monoclinic Ba2MgSi2O7: calculated and measured properties

Thermal expansion at 300 K
- experiment: 10.3 10⁻⁶/K (303 to 1273 K, high-temperature X-ray powder diffraction)
- calculated, DFT (r2SCAN): 9.9 10⁻⁶/K
- calculated, r²SCAN, quasi-harmonic to first order: 9.5 10⁻⁶/K

Bulk modulus
- experiment: 85 GPa (high-pressure synchrotron X-ray diffraction)
- calculated, r²SCAN+rVV10: 85 GPa
- calculated, DFT (r2SCAN): 81.9 GPa

Static dielectric constant
- experiment: 8 (polycrystal, microwave dielectric measurement)
- calculated, DFT (r2SCAN): 8.84